Simulation summary

Compound	Symmetry	Case	Method	Remark	Result	experimental value
Cu2O (copper(I) oxide)	P42/nnm	Mn at the Cu position, -1.5% biaxial strain in the (001) plane, 1/16 doping	HSE06 hybrid DFT	-	calculated largest E_g near the Fermi energy 0.936 eV; calculated HOMO-LUMO energy gap ΔE_HL 0.505 eV; net spin magnetisation per cell 4 μ_B; highest spin moment of any atom 3.473 μ_B	undoped Cu2O (phase not stated): band gap 2.17 eV (yellow series, forbidden transition)
AlIn3P4	P-43m	neutral In monovacancy, supercell of 32 atoms	RPBE	-	calculated largest E_g near the Fermi energy 1.434 eV; calculated HOMO-LUMO energy gap ΔE_HL 0.000 eV	AlIn3P4 (alloy, P63mc): band gap 2.05 eV (nanostructure, 300 K, cathodoluminescence)
GeSi2	Cm	-	r2SCAN meta-GGA	-	calculated largest E_g near the Fermi energy 0.681 eV; calculated HOMO-LUMO energy gap ΔE_HL 0.681 eV	-
WSeTe	P-6m2	-	HSE06@PBE	-	calculated largest E_g near the Fermi energy 1.005 eV; calculated HOMO-LUMO energy gap ΔE_HL 1.005 eV	-
Zn3InGaO6	R3m	-	vdW-DF-C09	-	calculated largest E_g near the Fermi energy 1.128 eV; calculated HOMO-LUMO energy gap ΔE_HL 1.128 eV	Zn3InGaO6 (amorphous): optical gap 2.95 eV (298 K, nominal target composition, film Zn content differs, Tauc plot)
rhombohedral aluminium carbide	R-3m	-	DFT-LDA	-	calculated largest E_g near the Fermi energy 1.289 eV; calculated HOMO-LUMO energy gap ΔE_HL 1.289 eV	band gap 2.3 eV (single crystal, optical absorption)
Mg3P2 (magnesium phosphide)	P-3m1	neutral native P interstitial, supercell of 30 atoms	DFT (PBEsol)	doubtful	calculated largest E_g near the Fermi energy 0.862 eV	undoped Mg3P2 (Ia-3): band gap 1.6 eV (approximate value)
Ta2O5 (tantala)	Pmmn	N at the O position (site 3 of 3), 5% N doping	rSCAN	doubtful	calculated largest E_g near the Fermi energy 1.515 eV	undoped Ta2O5 (phase not stated): band gap 3.9 eV